Calculated properties

orthorhombic Ti2NbCN2 [Immm, no. 71], P_N, 25% P substitution
functional: PBEsol
cell parameter a: 3.128 Å
unit cell dimension b: 4.415 Å
unit cell dimension c: 9.442 Å
mean dopant-site bond length (CN = 6): 2.385 Å
per-atom volume change ΔV/V_0: 9.691 %

trigonal Si3CGe2 [P3m1, no. 156], Sb_Si (site 5 of 6), 16.7% Sb substitution
functional: r²SCAN
cell parameter a: 3.772 Å
mean dopant-site bond length (CN = 4): 2.352 Å
per-atom volume change ΔV/V_0: 7.972 %

LiF [I4/mmm], Cd substituting for Li, under +0.5% of biaxial strain in the (001) plane, 1 in 16
functional: PBE
cell parameter a: 2.885 Å
unit cell dimension c: 4.595 Å
mean dopant-site bond length (CN = 6): 2.455 Å
per-atom volume change ΔV/V_0: 13.37 %

rucklidgeite (PbBi2Te4)
functional: rev-vdW-DF2
cell parameter a: 4.469 Å
unit cell dimension c: 42.15 Å
measured: a = 4.436, c = 41.636 Å (X-ray diffraction)

Nb2FeNiS2 [Pm]
functional: PBE
remark: doubtful
cell parameter a: 4.804 Å
unit cell dimension b: 3.570 Å
unit cell dimension c: 5.188 Å
cell angle beta (conventional cell): 91.80 degrees

rutile VO2
functional: PBEsol
cell parameter a: 4.540 Å
unit cell dimension c: 2.807 Å
measured: a = 4.53, c = 2.869 Å (VO2 (R), rutile, polycrystal)

monoclinic ordered Ge1.5Si1.5N4 [C2, no. 5], B_Ge (site 1 of 2), 1 out of 6
functional: PBE
cell parameter a: 9.345 Å
unit cell dimension b: 6.563 Å
unit cell dimension c: 6.556 Å
mean dopant-site bond length (CN = 4): 1.599 Å
per-atom volume change ΔV/V_0: -4.022 %

Re2RuB2 [P4/mbm], W substituting for Re, 12.5% W
functional: r²SCAN
cell parameter a: 5.476 Å
unit cell dimension c: 3.622 Å
mean dopant-site bond length (CN = 15): 2.649 Å
per-atom volume change ΔV/V_0: 0.443 %

beta-TiBr3, Hf_Ti, 1 out of 6
functional: PBE+D3(BJ)
cell parameter a: 6.577 Å
unit cell dimension c: 5.992 Å
mean dopant-site bond length (CN = 6): 2.619 Å
per-atom volume change ΔV/V_0: 2.488 %

monoclinic CoPtNi [P2/m, no. 10]
functional: PBE
cell parameter a: 4.460 Å
unit cell dimension b: 2.663 Å
unit cell dimension c: 6.407 Å
density: 13.66 g cm⁻³
⟨d_NN⟩: 2.547 Å
cell angle beta (conventional cell): 92.13 degrees

CdMnSe2 [Cm]
functional: r²SCAN
cell parameter a: 7.314 Å
unit cell dimension b: 4.256 Å
unit cell dimension c: 7.342 Å

trigonal TaMoS3Se [P3m1, no. 156]
functional: rev-vdW-DF2
cell parameter a: 3.279 Å
unit cell dimension c: 12.41 Å

triclinic Ag3VO4 [P-1, no. 2]
functional: r²SCAN
cell parameter a: 4.986 Å
unit cell dimension b: 5.618 Å
unit cell dimension c: 9.561 Å

monoclinic NbVMoO8 [Cm, no. 8], F_O (site 5 of 8), 12.5% F substitution
functional: r²SCAN
remark: doubtful: two programs disagree under PBEsol
cell parameter a: 20.20 Å
unit cell dimension b: 3.795 Å
unit cell dimension c: 3.925 Å

ScInN2 [R-3m]
functional: PBE
cell parameter a: 3.283 Å
unit cell dimension c: 15.75 Å
density: 6.364 g cm⁻³
⟨d_NN⟩: 2.285 Å
minimum distance between any two atoms: 2.264 Å

Y3Ti3Al2C2 [Cmm2]
functional: PBE
cell parameter a: 6.415 Å
unit cell dimension b: 6.417 Å
unit cell dimension c: 9.121 Å

trigonal InGe2BiSe5 [P3m1, no. 156], Sb_Ge (site 2 of 2), 25% Sb substitution
functional: rev-vdW-DF2
cell parameter a: 4.028 Å
mean dopant-site bond length (CN = 3): 2.804 Å
per-atom volume change ΔV/V_0: 0.993 %

rhombohedral InGaPAs [R3m, no. 160]
functional: PBE
cell parameter a: 4.141 Å
unit cell dimension c: 20.27 Å

hexagonal HgS [P63mc, no. 186], Sb_Hg (site 2 of 3), 1 out of 18
functional: PBE
cell parameter a: 4.277 Å
unit cell dimension c: 20.76 Å
mean dopant-site bond length (CN = 4): 2.678 Å
per-atom volume change ΔV/V_0: 1.869 %

trigonal ordered NbS1.5Se0.5 [P3m1, no. 156]
functional: PBE+D3(BJ)
cell parameter a: 3.335 Å
unit cell dimension c: 24.22 Å

ZrSeS, nanosheet
functional: PBEsol
cell parameter a: 3.686 Å
⟨d_NN⟩: 2.588 Å
separation of the outermost nuclei along the surface normal: 3.021 Å
mean interatomic distance between sulfur and its 3 nearest neighbouring atoms: 2.541 Å

HfSiO4 [P63mc]
functional: PBE
cell parameter a: 5.869 Å
unit cell dimension c: 9.560 Å
density: 3.151 g cm⁻³
⟨d_NN⟩: 1.693 Å
minimum distance between any two atoms: 1.642 Å
measured: HfSiO4 (zircon type (hafnon), I41/amd): density 6.95 g/cm³ (synthetic)

YScCl2 [P2/m]
functional: PBE+D3(BJ)
cell parameter a: 6.074 Å
unit cell dimension b: 3.584 Å
unit cell dimension c: 9.275 Å
density: 3.435 g cm⁻³
⟨d_NN⟩: 2.593 Å
cell angle beta (conventional cell): 101.3 degrees

tetragonal VFe2Co [P4/mmm, no. 123]
functional: PBEsol
remark: doubtful
cell parameter a: 2.863 Å
unit cell dimension c: 5.438 Å
density: 8.253 g cm⁻³
⟨d_NN⟩: 2.437 Å
minimum distance between any two atoms: 2.436 Å

orthorhombic Mn2CuAl [Pmmm, no. 47]
functional: PBEsol
cell parameter a: 2.677 Å
unit cell dimension b: 3.556 Å
unit cell dimension c: 5.213 Å
density: 6.708 g cm⁻³
⟨d_NN⟩: 2.566 Å
minimum distance between any two atoms: 2.553 Å

LiGaS2 [R3m], Br substituting for S (next to 3 Ga and 1 Li), 12.5% Br
functional: PBE
cell parameter a: 3.995 Å
unit cell dimension c: 19.25 Å
mean dopant-site bond length (CN = 4): 2.751 Å
per-atom volume change ΔV/V_0: 7.972 %

face-centered cubic Rh
functional: PBEsol
cell parameter a: 3.791 Å
density: 12.54 g cm⁻³
⟨d_NN⟩: 2.681 Å
minimum distance between any two atoms: 2.681 Å
measured: a = 3.82 Å (fcc), density 12.42 g/cm³ (initial density of shock-test samples)

TlIn [R-3m]
functional: r²SCAN
cell parameter a: 3.410 Å
unit cell dimension c: 16.81 Å

rutile-type ZrO2 [P42/mnm, no. 136], F_O, 25% F-doped, under +1% (001) epitaxial strain
functional: PBEsol
cell parameter a: 4.902 Å
mean dopant-site bond length (CN = 3): 2.207 Å
per-atom volume change ΔV/V_0: 1.387 %

monoclinic Y2Te5 [P21/m, no. 11], P_Te (site 4 of 5), 1 out of 20
functional: PBE+D3(BJ)
cell parameter a: 4.293 Å
unit cell dimension b: 4.294 Å
unit cell dimension c: 21.53 Å
mean dopant-site bond length (CN = 5): 3.080 Å
per-atom volume change ΔV/V_0: -1.458 %

ScGe2SbSe5, nanosheet
functional: PBE
cell parameter a: 3.985 Å
separation of the outermost nuclei along the surface normal: 13.13 Å

trigonal HfTiSe2Te2 [P3m1, no. 156]
functional: PBE+D3(BJ)
cell parameter a: 3.688 Å
unit cell dimension c: 12.57 Å